Simulation summary

SrCaMg4In2O2 in P4/mmm, (2,2) superlattice
functional: AM05
density of states within about 0.4 eV of the Fermi level: 0.337 states/eV per atom

Zr2Ti2IrCu in P4/mmm, (1,1) superlattice
functional: r2SCAN meta-GGA
energy of formation: -0.43 eV/atom

TiAuGeSi in P4/nmm
functional: PET-MAD-S 1.6 (machine-learned potential)
volume: 16.1 Å³/atom

ScGaNb2O8 in P2, (1,1) superlattice
functional: LAK
remark: doubtful: it includes the strain energy of another functional's geometry
energy of formation: -3.07 eV/atom

CuCo2Sn in P4/mmm
functional: DFT-LDA
calculated band gap: 0.00 eV

ScCoBC in Pmm2, (3,3) superlattice
functional: MACE-MPA-0 (machine-learned potential)
volume: 11.0 Å³/atom

PbZr3 in I4/mmm
functional: r2SCAN meta-GGA
density of states within about 0.4 eV of the Fermi level: 0.997 states/eV per atom

NiCu3 in I4/mmm
functional: DFT (PBEsol)
volume: 11.0 Å³/atom

hexagonal gallium(III) phosphide
functional: r2SCAN meta-GGA
volume: 20.2 Å³/atom
experimental value: GaP (F-43m): volume 20.24 Å³/atom (diffraction)

alpha-TiCr2
functional: PET-OMat-S (machine-learned potential)
energy of formation: -0.11 eV/atom

Hf2Ni8AgHg in Pmn21, (2,2) superlattice
functional: r2SCAN meta-GGA
energy of formation: -0.31 eV/atom

NbMoRu2Co2 in P-6m2, (1,1) superlattice
functional: LAK
volume: 13.9 Å³/atom

Cd2ScN in R-3m
functional: OFR2
density of states within about 0.4 eV of the Fermi level: 0.620 states/eV per atom

ScCoZn in Imma
functional: DFT (PBEsol)
energy of formation: -0.34 eV/atom

SrYO2Br in I4mm
functional: DFT (PBEsol)
energy of formation: -2.97 eV/atom

Ti6GeSb in Amm2, (1,1) superlattice
functional: DFT-LDA
remark: doubtful: it includes the strain energy of another functional's geometry
energy of formation: -0.42 eV/atom

Cu6TiIn in Pmm2, (1,1) superlattice
functional: PET-OMAD-S (machine-learned potential)
bulk modulus: 132 GPa

Gd2VAsO8 in Pmma, (2,2) superlattice
functional: HSE06 hybrid DFT
largest spin moment on one atom: 6.943 μB

Hf2Al3 in Fdd2
functional: AM05
density of states within about 0.4 eV of the Fermi level: 0.522 states/eV per atom

MgPb2SnSe2S2 in P21/m, (2,2) superlattice
functional: HSE06 hybrid DFT
density: 6.393 g/cm³
mean distance to the nearest neighbour: 2.781 Å
lattice constant a: 7.260 Å
lattice constant b: 4.123 Å
lattice constant c: 13.77 Å
β of the conventional cell: 100.7 °

Ag3Sn in I4/mmm
functional: DFT (PBEsol)
volume: 18.2 Å³/atom
experimental value: Ag3Sn (Pmmn): volume 18.49 Å³/atom (diffraction)

SrCaMgPAs in Cmc21
functional: DFT (PBEsol)
calculated band gap: 1.05 eV

Ag4Au2InSn in P3m1, (1,1) superlattice
functional: PET-OMAD-S (machine-learned potential)
energy of formation: 0.04 eV/atom

TiZnMg2 in P4/mmm
functional: DFT (PBEsol)
calculated band gap: 0.00 eV

RbScS2 in R3m
functional: r2SCAN meta-GGA
energy of formation: -2.01 eV/atom

HfFeZn2Ag2 in Imm2, 1 + 1 superlattice
functional: DFT (PBEsol)
density of states within about 0.4 eV of the Fermi level: 0.772 states/eV per atom
spin polarisation near the Fermi level: -67.63 %
shear modulus (Hill average): 57.72 GPa
Young's modulus (Hill average): 151.2 GPa
highest zone-centre vibration of the computed cell: 328.8 cm⁻¹
largest spin moment on one atom: 2.499 μB

θ-tantalum mononitride
functional: HSE06 hybrid DFT
density of states within about 0.4 eV of the Fermi level: 0.025 states/eV per atom

Ni3Au in C2/m
functional: r2SCAN meta-GGA
net moment: 0.51 μB/atom
experimental value: Ni0.75Au0.25 (alloy, Fm-3m): saturation moment per atom 0.32 μB (quenched solid solution, from saturation magnetisation extrapolated to 0 K)

yttrium disulfide (YS2) in Immm
functional: HSEsol
calculated band gap: 2.05 eV

SrCaAg2P2 in P-3m1
functional: DFT-LDA
energy of formation: -0.86 eV/atom

Ba2Ag4Zn2SiGe in Pmm2, 1 + 1 superlattice
functional: PET-OMat-S (machine-learned potential)
remark: doubtful: it relaxed to a cell whose proportions differ from the given one's by over 8%
shear modulus (Hill average): 14.53 GPa
Young's modulus (Hill average): 39.78 GPa
Poisson's ratio (Hill average): 0.369
longitudinal speed of sound in a polycrystal: 3.260 km/s
transverse speed of sound in a polycrystal: 1.487 km/s
elastic Debye temperature: 173.8 K

MgMnMo2O8 in P-1, 2 + 2 superlattice
functional: r2SCAN0
remark: not the ground state
calculated band gap: 2.98 eV